| compound | space group | system | observed | functional | remark | formation energy from the elements [eV per atom] |
|---|---|---|---|---|---|---|
| orthorhombic PtPd2Fe | Pmmm, no. 47 | - | - | PBEsol | - | -0.07 |
| CdCoSe2 | R3m | - | - | optB88-vdW | - | -0.21 |
| spinel magnesium cobaltite | - | relaxed from Fd-3m | - | r2SCAN | - | -1.85 |
| Li4BaMgSi2 | Pmm2 | - | - | LDA | - | -0.25 |
| BaSi2 | P6/mmm | - | BaSi2 (Pnma): formation enthalpy -140 kJ/mol (powder, Knudsen effusion vapour pressures) | PBEsol | - | -0.39 |
| trigonal MoBaP2O8 | P-3m1, no. 164 | - | - | PBEsol | - | -2.44 |
| tetragonal aluminium arsenate | P-42_1m, no. 113 | - | AlAsO4 (P3121): formation enthalpy -1431.1 kJ/mol (298.15 K) | PBEsol | - | -1.90 |
| L21 SnRh2Cu | - | - | - | rSCAN | - | -0.37 |
| Cd2BeS2Se | Imm2 | - | - | PBE | - | -0.65 |
| gamma-Si3N4 | Fd-3m | - | formation enthalpy -776 kJ/mol (powder, oxide melt drop solution calorimetry) | PBE | doubtful: it includes the strain energy of another functional's geometry | -0.87 |
| rhombohedral Ta2LiKO6 | R3m, no. 160 | - | - | LAK | doubtful: it includes the strain energy of another functional's geometry | -2.56 |
| MoWSe4 | - | freestanding sheet | - | PBEsol | - | -0.53 |